DFT results

Calculations on Ti$_4$Si$_2$CdSb$_5$ (C2) (short dopant–dopant distance) with HSE yield a density of electronic states g(E) within roughly 0.4 eV on either side of the Fermi level of 0.420 states/eV per atom.

With MS-B86bl, we obtain for a molybdenum-for-cobalt substitution (Mo$_\text{Co}$) in Co$_3$Si (P6$_3$/mmc) (1/18 substitution) (remark: doubtful: it includes the strain energy of another functional's geometry) a substitution energy E$_{sub}$ of 0.8 eV.

With LDA, we obtain for a (110)-oriented surface of BaYIn$_2$ (P4/mmm) (8.3 Å thick film) a calculated energy band gap of 0.0 eV.

Calculations on a (101)-oriented surface of CaZn$_4$Al$_2$ (I4/mmm) (4.1 Å thick film) with vdW-DF3-opt2 (remark: doubtful) yield a WF of 4.6 eV.

Calculations on a (100)-oriented surface of TaIr$_5$ (Cmmm) (7.7 Å thick film) with HSE12s yield a density of electronic states g(E) within roughly 0.2 eV on either side of the Fermi level of 0.731 states/eV per atom.

With MACE-MPA-0 (machine-learned potential), we obtain for Sc$_2$AsSe (R-3m) a formation energy of -1.5 eV atom⁻¹.

Calculations on a tungsten-for-chromium substitution (W$_\text{Cr}$) in VCrFe$_2$ (F-43m) (1/8 substitution) with r²SCAN (remark: doubtful) yield a density of electronic states g(E) within roughly 0.4 eV on either side of the Fermi level of 0.893 states/eV per atom, a spin polarisation near the Fermi level of 44.58 %, a M$_{tot}$ per cell of 27.79 μB and a maximum local spin moment of 2.237 μB.

Calculations on a chromium-for-copper substitution (Cr$_\text{Cu}$) in cuprous oxide (Pn-3m) (1/16 substitution) with PBEsol+DMFT yield a largest local d moment surviving at long times in the paramagnet of 4.562 μB and a largest instantaneous d-shell magnetic moment of 4.612 μB.

With OFR2, we obtain for a neutral niobium-on-molybdenum antisite defect (Nb$_\text{Mo}$) in Ti$_4$NbMo$_3$C$_4$ (R3m) (24-site supercell, all Δμ = 0 relative to the elemental phases) (remark: doubtful: it includes the strain energy of another functional's geometry) an energy of formation of -0.6 eV.

With HSE, we obtain for Cs$_2$NaAsBr$_6$ (Fm-3m) a calculated largest eigenvalue gap in the neighborhood of the Fermi level of 3.206 eV and a calculated gap between the highest occupied and lowest unoccupied levels of 3.206 eV.

With vdW-DF3-opt1, we obtain for a (001)-oriented surface of V$_3$Ru (Cmcm) (6.3 Å thick film) (remark: doubtful: it includes the strain energy of another functional's geometry) a surface formation energy of 3.2 J m⁻².

With LDA, we obtain for a (110)-oriented surface of FePt$_5$ (P4/mmm) (7.7 Å thick film) (remark: doubtful) a density of electronic states g(E) within roughly 0.2 eV on either side of the Fermi level of 1.252 states/eV per atom.

With r²SCAN, we obtain for a (100)-oriented surface of Pb$_3$Sn$_2$SeTe$_4$ (Imm2) (8.9 Å thick film) a surface formation energy of 0.2 J m⁻².

With r²SCAN, we obtain for a (100)-oriented surface of Li$_2$MgTiO$_4$ (I-4m2) (10.1 Å thick film) a calculated energy band gap of 2.3 eV.

Calculations on Y$_2$NiF$_8$ (C2/m) with GGA-PBEsol yield a calculated energy band gap of 1.4 eV.

Calculations on GdZnSn2 (P4/nmm) with MACE-MPA-0 (machine-learned potential) yield a G$_H$ of 35.45 GPa, a Young's modulus (Voigt–Reuss–Hill average) of 90.16 GPa, an elastic tensor component C$_{11}$ of 109.5 GPa, an elastic tensor component C$_{12}$ of 43.53 GPa, an elastic tensor component C$_{13}$ of 46.38 GPa and an elastic tensor component C$_{33}$ of 100.7 GPa.

Calculations on Sn$_3$Ge$_7$Si$_2$ (Cm) with optB88-vdW yield a density of electronic states g(E) within roughly 0.4 eV on either side of the Fermi level of 0.052 states/eV per atom.

With WC, we obtain for Zn$_2$Sn$_2$PBiSb$_2$ (C2) (remark: doubtful: it includes the strain energy of another functional's geometry) an excess enthalpy over a mechanical mixture of C2 Zn$_2$Sn$_2$PSb$_3$ and C2 Zn$_2$Sn$_2$PBi$_3$ of -2.473 meV per atom.

With SevenNet-0 (machine-learned potential), we obtain for KV$_2$Br$_2$Cl$_4$ (C2) an atomic volume of 29 Å3/atom.

Calculations on a neutral calcium vacancy (V$_\text{Ca}$) in Ba$_3$CaMg$_2$ (P4/mmm) (supercell of 24 atoms) with r²SCAN yield a density of electronic states g(E) within roughly 0.4 eV on either side of the Fermi level of 1.111 states/eV per atom.

With HISS, we obtain for a (0001)-oriented surface of ruthenium (R-3m) (10.7 Å thick film) a WF of 5.0 eV. As measured, Ru (P63/mmc) has a work function of 5.51 eV ((0001) face).

With LDA, we obtain for a 2D form of BiSb$_3$Se$_4$Te$_2$ (Cm) (3L) (remark: doubtful) an ionization potential of 5.6 eV.

Calculations on a 2D form of HfTa$_2$Te$_6$ (C2/m) (2L) with HSE06+D3(BJ) yield a WF of 4.8 eV.

With HSE, we obtain for a phosphorus-for-gallium substitution (P$_\text{Ga}$) in corundum-type gallium oxide (1/16 substitution) a calculated largest eigenvalue gap in the neighborhood of the Fermi level of 2.396 eV and a calculated gap between the highest occupied and lowest unoccupied levels of 2.248 eV. Measurements on undoped Ga2O3 (α, corundum, R-3c) find a band gap of 5.1 eV.

Calculations on a (11-20)-oriented surface of NaGeP (P6$_3$mc) (3.6 Å thick film) with GGA-PBEsol yield a surface formation energy of 0.6 J m⁻².

Calculations on Mg$_3$Pd$_2$AuGa$_3$ (P-62m) with OFR2 (remark: doubtful) yield a density of electronic states g(E) within roughly 0.4 eV on either side of the Fermi level of 0.308 states/eV per atom.

Calculations on a (100)-oriented surface of YRh$_2$B$_2$C (I4/mmm) (5.6 Å thick film) with SCAN+rVV10 yield a density of electronic states g(E) within roughly 0.2 eV on either side of the Fermi level of 0.344 states/eV per atom.

With GGA-PBEsol, we obtain for Mg2GaAl2InO8 (Cm) a median energy of optical transitions of 10.01 eV and an excess enthalpy over a mechanical mixture of R3m Mg$_2$GaAl$_3$O$_8$ and R3m Mg$_2$GaIn$_3$O$_8$ of 40.45 meV per atom.

Calculations on Ti substituting for Al in Co2FeAl (Fm-3m) (1 in 8) with LDA yield a density of electronic states g(E) within roughly 0.4 eV on either side of the Fermi level of 0.728 states/eV per atom, a M$_{tot}$ per cell of 38.81 μB and a maximum local spin moment of 2.691 μB.

Calculations on SbNSe (P21/c) with TASK (remark: doubtful) yield a reciprocal of the direction-averaged inverse hole effective mass of 0.308 m0.

With rev-vdW-DF2, we obtain for an antimony-for-tellurium substitution (Sb$_\text{Te}$) in HfTaSe$_3$Te (P3m1) (1/4 substitution) a density of electronic states g(E) within roughly 0.4 eV on either side of the Fermi level of 0.376 states/eV per atom.

Calculations on a neutral chlorine vacancy (V$_\text{Cl}$) (next to 1 Mg and 2 Mn) in a sheet of Mg$_2$MnCl$_6$ (supercell of 27 atoms) with r²SCAN yield an ionization potential of 4.9 eV.